| Compound | Space group | System | expt. | Method | Remark | Result |
|---|---|---|---|---|---|---|
| NbS3-I | P-1 | - | - | r2SCAN+D4 | - | net magnetic moment 0.00 μB/atom |
| CaCu5-type Ni$_5$Th | - | - | - | r²SCAN | - | bulk modulus 173 GPa |
| O$_9$SnV$_3$ | Cc, no. 9 | - | - | r2SCAN+U | - | energy of a vacancy of O in a face 2.77 eV |
| Ba$_3$O$_9$Ti$_2$Zr | P6$_3$/mmc, no. 194 | (21-30)-oriented surface | - | r²SCAN | - | surface energy 1.32 J/m2 |
| ordered Ge$_{0.125}$Si$_{0.875}$ | P-43m, no. 215 | - | - | derived from HSE06, and from the study of doping limits (r2SCAN, against HSE06's band edges) | - | span between the two doping limits 3.79 eV |
| Sr2Cu2HfSe5 | C2/m | - | - | HSE | - | calculated least direct gap 1.01 eV; calculated band gap with spin-orbit coupling 0.67 eV |
| Gd$_2$HgO$_4$ | C2/m, no. 12 | - | - | r2SCAN+rVV10 | - | volume 15.3 Å³/atom |
| Ti9C4O2 | P-3c1 | - | - | r²SCAN | - | bulk modulus 210 GPa |
| ordered Cd$_{0.2}$Zn$_{0.8}$S | P6$_3$mc, no. 186 | - | - | r²SCAN | - | net magnetic moment 0.00 μB/atom |
| CrB-type BTa | - | - | - | r²SCAN | - | net magnetic moment 0.00 μB/atom |
| CuGaSeS | I212121 | - | - | r2SCANh | - | volume 20.1 Å³/atom |
| Lu$_2$MgNi$_9$ | R3m, no. 160 | (01-18)-oriented surface | - | r²SCAN | - | surface energy 2.05 J/m2 |
| OSc$_4$Zr | C2/c, no. 15 | (1 1 0)-oriented surface | - | r²SCAN | - | adsorption energy of whole H2 in r2SCAN -0.14 eV |
| Sc2Co3Si5 | C2/c | (001) surface | - | the study of adsorption in BEEF-vdW (on RPBE's structures) | - | spread of the adsorption energy of O over BEEF-vdW's ensemble 0.24 eV; spread of the adsorption energy of N over BEEF-vdW's ensemble 0.30 eV; spread of the adsorption energy of N less that of O over BEEF-vdW's ensemble 0.22 eV |
| orthorhombic LaO$_3$Sc | Pnma, no. 62 | - | band gap 6.0 eV (onset of optical conductivity) | HSE | - | calculated least direct gap 5.85 eV; calculated band gap with spin-orbit coupling 5.83 eV |
| TaTi$_5$ | P-62m, no. 189 | (10-10)-oriented surface | - | r²SCAN | on (10−10), next to Ti | barrier to splitting adsorbed CH4 in r2SCAN 0.62 eV; barrier to splitting gaseous CH4 in r2SCAN 0.424 eV; transition-state energy for splitting CH4 in r2SCAN 0.42 eV |
| Co$_2$O$_8$SrV$_2$ | I4$_1$cd, no. 110 | - | - | r2SCAN+U | - | shear modulus 45 GPa; Young's modulus 117 GPa |
| CuKS$_3$Zr | Cmcm, no. 63 | - | - | r²SCAN | - | shear modulus 28 GPa; Young's modulus 68 GPa |
| La$_3$Ni$_4$Si$_4$ | Immm, no. 71 | - | - | r²SCAN | - | volume 18.5 Å³/atom |
| Fe$_2$GeNTb | Cmcm, no. 63 | (1 0 2)-oriented surface | - | r²SCAN | - | work function 3.86 eV |
| BiSc$_2$Se | R-3m, no. 166 | (10-14)-oriented surface | - | r²SCAN | - | work function 3.54 eV |
| BTiW | Cmcm, no. 63 | - | - | r²SCAN | - | bulk modulus 251 GPa |
| BO$_6$V$_3$ | Pnma, no. 62 | - | - | r2SCAN+U | - | density 4.46 g/cm³; energy above competing phases -3 meV/atom |
| GeSSc$_2$ | R-3m, no. 166 | - | - | r2SCAN+rVV10 | - | calculated band gap 0.00 eV |
| Lu11Y12PdO24(O2)12 | Cm | - | - | r²SCAN | - | shear modulus 68 GPa; Young's modulus 180 GPa |
| Co$_3$Ni$_4$Zr$_2$ | Fmmm, no. 69 | (1 0 0)-oriented surface | - | r²SCAN | - | surface energy 2.30 J/m2 |
| La2Te2S | Pnma | - | - | G0W0 from r2SCAN (with r2SCAN's spin-orbit coupling added) | - | calculated excess of the least direct gap over the band gap by G0W0 with spin-orbit coupling 0.00 eV |
| Al$_2$B$_2$Co$_3$ | Cmmm, no. 65 | - | - | r²SCAN | - | largest atomic moment 0.84 μB; magnetisation 0.39 T; size of the spin polarisation at Fermi level 5 %; lead of parallel spins over the best other order 22 meV per magnetic atom |
| HgKSb | P6$_3$/mmc, no. 194 | (11-23)-oriented surface | - | r²SCAN | - | surface energy 0.34 J/m2 |
| Sr2NiRh | Amm2 | - | - | r²SCAN | - | net magnetic moment 0.00 μB/atom |
| beta-AgGaO$_2$ | - | - | - | DD-r2SCANH with spin-orbit coupling | - | excess of the least direct gap over the band gap by DD-r2SCANH 0.07 eV |
| arsenopyrite (AsFeS) | - | neutral As vacancy (V$_{As}$) | - | r2SCAN+rVV10 | - | change of the net moment by a vacancy 1 μB |